Computed values

Formula & Symmetry & Case & Theory & Remark & top zone-centre optical mode [cm⁻¹] & experimental value \\
\hline
Li2AgAl & Fm-3m & - & DFT (PBE) & without LO-TO splitting & 387 & - \\
ordered Sn₀.₅Ge₀.₅O₂ & No. 65 & +1.5% (010) biaxial strain & rigid-ion Morse (force field) & without LO-TO splitting & 892 & - \\
In₅NP₄ & No. 160 & - & MACE-MPA-0 (machine-learned potential) & without LO-TO splitting & 510 & - \\
HgZn3S3Se & P3m1 & - & Stillinger-Weber (force field) & without LO-TO splitting & 454 & - \\
AcN & No. 186 & +0.75% (0001) biaxial strain & PET-OMat-S (machine-learned potential) & without LO-TO splitting & 387 & - \\
AgCuN & No. 187 & - & DFT (PBEsol) & without LO-TO splitting & 544 & - \\
Li2BiNbSe6 & P4/m & - & PET-OMat-S (machine-learned potential) & without LO-TO splitting & 190 & - \\
SrSe & No. 225 & +3.6% shear, axes [001] and [110] & DFT-LDA & without LO-TO splitting & 145 & unstrained SrSe (Fm-3m): zone-centre TO phonon = 141 cm⁻¹ \\
ordered Sn₀.₅Ge₀.₅ & No. 12 & +4.5% (010) biaxial strain & DFT (PBEsol) & without LO-TO splitting & 165 & - \\
Ti₃WCo₈ & No. 160 & - & EAM (force field) & without LO-TO splitting & 421 & - \\
HfZr2TiO8 & C222 & +0.8% uniaxial strain along [001] & DFT (PBEsol) & without LO-TO splitting & 806 & - \\
Cd2STe & P3m1 & +1.5% biaxial strain in the (0001) plane, other dimensions held & PET-OMAD-S (machine-learned potential) & without LO-TO splitting & 246 & - \\
CdFeOS & No. 160 & - & PET-OMat-S (machine-learned potential) & doubtful: it relaxed to a cell whose proportions differ from the given one's by over 8%; without LO-TO splitting & 334 & - \\
CrMoO₆ & No. 99 & constrained to the WMoO₆ lattice & SevenNet-0 (machine-learned potential) & without LO-TO splitting & 935 & - \\
MnZn & No. 221 & - & DFT (PBEsol) & not the ground state; without LO-TO splitting & 251 & - \\
Cu2SnF6 & P-31m & - & SevenNet-0 (machine-learned potential) & without LO-TO splitting & 391 & - \\
tetragonal ZrO₂ & - & +1% uniaxial deformation along [001] & DFT (PBEsol) & without LO-TO splitting & 638 & unstrained ZrO2 (tetragonal, P42/nmc): highest zone-centre phonon = 648 cm⁻¹ (powder, Raman spectroscopy) \\
hexagonal MoP & - & -0.8% uniaxial deformation along [0001] & SevenNet-0 (machine-learned potential) & without LO-TO splitting & 332 & unstrained MoP (P-6m2): highest zone-centre phonon = 409 cm⁻¹ (single crystal, Raman at room temperature) \\
Y₂PdInSn₄ & No. 123 & - & PET-OMat-S (machine-learned potential) & without LO-TO splitting & 185 & - \\
PdSi₂ & No. 140 & - & SevenNet-0 (machine-learned potential) & without LO-TO splitting & 404 & - \\
sulvanite Cu3NbS4 & P-43m & +1% uniaxial strain along [001] & r2SCAN meta-GGA & without LO-TO splitting & 433 & unstrained Cu3NbS4 (P-43m): highest zone-centre phonon = 440 cm⁻¹ (infrared reflectivity) \\
FePt₂Pd & No. 123 & - & PET-OMat-S (machine-learned potential) & not the ground state; without LO-TO splitting & 204 & - \\
clausthalite (PbSe) & - & - & rev-vdW-DF2 & without LO-TO splitting & 49 & zone-centre TO phonon = 44 cm⁻¹ (300 K) \\
rock-salt ScAs & No. 225 & - & DFT (PBE) & without LO-TO splitting & 233 & - \\